Within r2SCAN meta-GGA, V3ScBa2O11 (#14) is found to have a volume of 15.0 Å³/atom.

Within r2SCAN meta-GGA, Sn4Pt2Ni (#166) is found to have a volume of 20.3 Å³/atom.

Within r2SCAN meta-GGA, Rb2Sb4O11 (#12) is found to have a volume of 15.8 Å³/atom. Experiment gives it a volume of 15.59 Å³/atom (120 K, diffraction).

Zr2Nb4C3P3 (C2/c) was studied in r2SCAN meta-GGA, where its volume equals 14.3 Å³/atom.

Within r2SCAN+rVV10, Ca2Sb3 (#52) is found to have a volume of 29.2 Å³/atom.

Pt3Bi4 (C2/m) was studied in r2SCAN+rVV10, where its volume equals 24.5 Å³/atom.

Within r2SCAN meta-GGA, SnRuMnTa (#216) is found to have a volume of 15.2 Å³/atom.

Ni3Gd2Si5 (#72) was studied in r2SCAN meta-GGA, where its volume equals 15.1 Å³/atom.

Within r2SCAN meta-GGA, Al3ZnRu2 (#123) is found to have a volume of 13.7 Å³/atom.

RhThSi3 (#107) was studied in r2SCAN meta-GGA, where its volume equals 17.6 Å³/atom.

Within r2SCAN meta-GGA, CaAl2O7B2 (#155) is found to have a volume of 13.1 Å³/atom.

Th4GeTe4 (C2/m) was studied in r2SCAN+rVV10, where its volume equals 33.1 Å³/atom.

Within r2SCAN meta-GGA, Pt8CuGa2 (C2/m) is found to have a volume of 14.8 Å³/atom.

Cu(NH3)2CO3 (#14) was studied in r2SCAN+rVV10, where its volume equals 8.1 Å³/atom. In the lab, it shows a volume of 8.48 Å³/atom (diffraction).

Pb5SrSe6 (#12) was studied in r2SCAN+rVV10, where its volume equals 29.2 Å³/atom.

sudburyite (palladium antimonide) was studied in r2SCAN meta-GGA, where its volume equals 20.6 Å³/atom. Experiment gives it a volume of 20.10 Å³/atom (diffraction).